Calculated properties

crystal  space group  system  theory  result  experiment
tetragonal cesium tetrabromopalladate(II)  I4/mmm  -  AM05  V/N 44 Å³ per atom  -
orthorhombic K₂PtTe₂  Cmc2₁  -  r2SCAN+D3(BJ)-ATM  lowest Γ-point phonon frequency excluding acoustic modes (imaginary reported as negative) 13.51 1/cm; average electronic part of the relative permittivity 6.261; static refractive index n(0) averaged over directions 2.502  -
tetragonal GaMoO₄  I4₁md  -  PBEsol  ΔH_f -1.9 eV per atom  -
TiZn3  P63/mmc  -  mBEEF  V/N 14 Å³ per atom  TiZn3 (Pm-3m): volume 15.20 Å³/atom (diffraction)
cubic Cr₆N₂PdPt  Fm3̄m  -  MACE-MPA-0 (machine-learned potential)  bulk modulus B_0 151 GPa  -
cubic Pb₂Pt  Fm3̄m  -  SCAN  V/N 25 Å³ per atom  -
hexagonal HfO₂Sc  P6₃/mmc  lattice fixed to that of ScHfN₂  HISS  calculated energy band gap 0.0 eV  -
tetragonal Al₄InSb₅  I4̄m2  under biaxial strain of -2.4% in the (001) plane  r2SCAN  total (electronic + ionic) dielectric constant 12  -
hexagonal Nb₄SSe₃  P6̄m2  at 10 gigapascals  r2SCAN  ΔV/V -5.660 %  -
orthorhombic CLaNi₂Sb  Cmcm  -  r2SCAN  ρ_calc 7.633 g/cm3; mean distance to the closest neighbouring atom 2.134 Å; a-axis lattice constant 4.104 Å; cell length b 12.02 Å; lattice constant c 6.884 Å; average distance from the Sb site to its 6 nearest neighbors 2.641 Å  -
rhombohedral Ge₃S₂Se₂Sn  R3m  under biaxial strain of -0.5% in the (0001) plane  PET-OMat-S (machine-learned potential)  V/N 24 Å³ per atom  -
rhombohedral Mg₃S₅Se₂Zn₄  R3m  applied [0001]–[112̄0] shear of +3.6%  PBEsol  calculated energy band gap 1.7 eV  -